HSE predicts that WC-type MoN [P-6m2] has a mean atomic volume of 10 Å³/atom. Experimentally, MoN (P63mc) has a volume of 10.01 Å³/atom (diffraction).
r²SCAN gives alpha-Sr$_2$VO$_4$ [No. 139] ((001) in-plane biaxial strain of +1%) a minimum optical phonon frequency ω$_{min}$ at the Γ point (imaginary modes negative) of 122.8 1/cm.
HSE gives CsBrF2 [Pnnm] (at 6 GPa) a calculated minimum direct band gap of 5.116 eV.
HSE06+D3(BJ) predicts that TiWS$_3$Se [No. 156] has an elastic modulus C$_{33}$ of 79.01 GPa, an elastic modulus C$_{44}$ of 17.97 GPa and an isotropic Poisson ratio (VRH) of 0.240.